First-principles data

HfZrZnAg (space group P4mm) | DFT (PBEsol) | volume: 19 Å³/atom
BaCu<sub>2</sub>Si (space group R-3m) | DFT (PBEsol) | volume: 21 Å³/atom
Nb<sub>4</sub>GaSi (space group I422) | DFT (PBEsol) | volume: 16 Å³/atom
Pd<sub>3</sub>Zn (space group Pm-3m), -1.5% biaxial strain in the (001) plane | DFT (PBEsol) | volume: 14 Å³/atom
Ca2AlGaTa2O10 (space group C2) | MACE-MPA-0 (machine-learned potential) | volume: 13 Å³/atom
LuSc<sub>2</sub>S<sub>4</sub> (space group C2/m) | DFT (r2SCAN) | volume: 21 Å³/atom
Zr<sub>4</sub>CN (space group Cmmm), +1% biaxial strain in the (010) plane | TPSS | volume: 17 Å³/atom
Ba<sub>2</sub>TaO<sub>4</sub> (space group I4/mmm), at 2 GPa | r2SCAN+rVV10 | volume: 16 Å³/atom
GaAl<sub>2</sub>P<sub>2</sub>As (space group P3m1), -1% uniaxial strain along [11-20] | rSCAN | volume: 21 Å³/atom
CuAuI<sub>2</sub> (space group P-4m2) | DFT (r2SCAN) | volume: 30 Å³/atom
tetragonal PbTiO<sub>3</sub> (space group P4mm), +2% biaxial strain in the (110) plane | DFT-LDA (remark: doubtful: it relaxed to a cell whose proportions differ from the given one's by over 8%) | volume: 12 Å³/atom [experiment: unstrained PbTiO3 (P4mm): volume = 12.68 Å³/atom (298 K, diffraction)]
SnGe<sub>3</sub>C<sub>2</sub> (space group P3m1), at 2.5 GPa | DFT (r2SCAN) | volume: 17 Å³/atom
Zr<sub>2</sub>Ag<sub>3</sub>Ge (space group Pmm2) | DFT-LDA | volume: 17 Å³/atom
HfZrN<sub>2</sub> (space group P-3m1) | LAK | volume: 12 Å³/atom
RbNaTeCl<sub>6</sub> (space group P312), -3.6% uniaxial strain along [1-100] | PET-OMat-S (machine-learned potential) | volume: 35 Å³/atom
MgBeSn<sub>2</sub>P<sub>2</sub>As<sub>2</sub> (space group P1) | B3PW91 | volume: 24 Å³/atom